Computed values

Al4Ni3Pt [P4/mmm, tetragonal] by SevenNet-l3i5 (machine-learned potential) -> formation energy -0.75 eV per atom
SeTe2Zn3 [P3m1, trigonal] by PBEsol+D3 (remark: without LO-TO splitting) -> highest zone-center phonon frequency 237 cm⁻¹
PbS2Sn [Amm2, orthorhombic], 2D sheet, N = 5 layers by r²SCAN+rVV10 (remark: doubtful) -> work function 2.56 eV [measured: Sn0.5Pb0.5S (alloy, orthorhombic layered (SnS type), Pnma): work function 4.2 eV (film, (100) face, UPS)]
tetragonal F2Mg, Al on the Mg site, 1 out of 8 by DFT-PBEsol -> lattice constant a 4.643 Å, lattice constant c 3.086 Å, mean distance from the doped site to its 6 nearest neighbours 1.869 Å, change in volume per atom 1.771 %
GaAl3Sb3As [Pm] by WC (remark: doubtful: it includes the strain energy of another functional's geometry) -> energy of mixing from GaAl3Sb4 and GaAl3As4 in the Pm structure 18.47 meV/atom
Au4In7Sb [Amm2], neutral Au-on-In antisite (site 3 of 5), 24-atom cell by LAK -> density of states within about 0.4 eV of the Fermi level 0.312 states/eV per atom
In2O3 [C2/c, monoclinic] by DFT-PBEsol -> formation energy -1.44 eV per atom [measured: In2O3 (Ia-3): formation enthalpy -907.1 kJ/mol, or -1.88 eV/atom (298 K)]
BaSi8Sr3 [R32, rhombohedral] by r²SCAN+rVV10 -> shear modulus (Hill average) 37.39 GPa, Young's modulus (Hill average) 93.67 GPa, highest zone-centre vibration of the computed cell 407.4 cm⁻¹, energy of mixing from BaSi2 and SrSi2 in the P4332 structure 2.681 meV/atom, Poisson's ratio (Hill average) 0.253, longitudinal speed of sound in a polycrystal 5.558 km/s
spinel ZnCr2S4 [Fd-3m] by PET-OMat-S (machine-learned potential) -> volume 18.1 Å³ per atom [measured: volume 17.72 Å³/atom (diffraction)]
2H delafossite AgAlO2, with +1% equibiaxial strain applied parallel to (0001) by DFT-PBEsol -> lattice constant a 2.911 Å, lattice constant c 12.14 Å [measured: unstrained AgAlO2 (P63/mmc): a = 2.896, c = 12.219 Å (diffraction)]
GaInSe2 [P-6m2, hexagonal], neutral vacant Se site (next to 3 Ga), 32-atom host supercell by PBE+D3(BJ) -> calculated widest gap near the Fermi level 0.286 eV, calculated gap between filled and empty levels 0.280 eV
InSb, film with its surfaces parallel to the (110) planes, roughly 9 Å in thickness, outermost Sb sites occupied by P by PBE+D3 -> ionization potential 4.87 eV
S8SnZr3 [P-3m1, trigonal], 2D sheet, N = 3 layers by r²SCAN+rVV10 -> electron affinity 6.58 eV
CdHgSSe(11-20) slab [R3m, rhombohedral], film thickness 8.6 Å by PBE+D3 -> surface energy 0.39 J/m²
SeTeZn2 [P2, monoclinic], Br on the Te site (site 1 of 2), 1 out of 6 by PET-MAD-S 1.6 (machine-learned potential) -> substitution energy -0.36 eV
Cr2Se2Te4V [C2/m, monoclinic], 2D sheet, thickness 1 layer by rVV10 -> cleavage energy 0.49 J/m²
Sn [Cmce, orthorhombic] by MACE-MPA-0 (machine-learned potential) -> volume 27.7 Å³ per atom [measured: Sn (I41/amd): volume 27.05 Å³/atom (diffraction)]
beta-Ga2Se3(010) slab, film thickness 5.8 Å by DFT-PBE -> calculated smallest direct gap 1.690 eV [measured: bulk Ga2Se3 (β, Cc): band gap 1.98 eV (300 K, electrical)]
AlAs4GaIn2 [P-42m, tetragonal] by PBEsol+D3(BJ) -> volume 24.7 Å³ per atom
β-HGaO2 [Pmn21] by MACE-MPA-0 (machine-learned potential) -> volume 8.2 Å³ per atom [measured: HGaO2 (Pnma): volume 8.19 Å³/atom (diffraction)]
AuCu(010) slab [C2/m, monoclinic], film thickness 5.5 Å by DFT-PBE -> work function 4.67 eV
ClFHNa [R3m, rhombohedral] by DFT-PBE -> calculated band gap 4.74 eV
CrO4Pb [Cmmm, orthorhombic] by DFT-PBEsol -> formation energy -1.33 eV per atom [measured: CrO4Pb (P21/c): formation enthalpy -225.2 kcal/mol (single crystal, 298 K)]
NZr2(001) slab [P42/mnm, tetragonal], film thickness 6.6 Å by DFT (r2SCAN) -> surface energy 2.32 J/m²